DFT results

Task: estimate the DFT-PBEsol result for the Sb_As defect in CuPt-ordered GaP0.5As0.5 (space group R3m) (1 out of 7).
Answer: calculated maximum gap around the Fermi energy 0.724 eV and calculated energy of the lowest unoccupied state relative to the highest occupied state 0.724 eV
Experiment gives undoped GaP0.5As0.5 (alloy, F-43m) a band gap of 2.0 eV (300 K).

Q: What does DFT-PBEsol give for Cd3MgSSe3 (11-20) (space group R3m) (t_film = 6.4 Å)?
A: The E_surf is 0.42 J/m².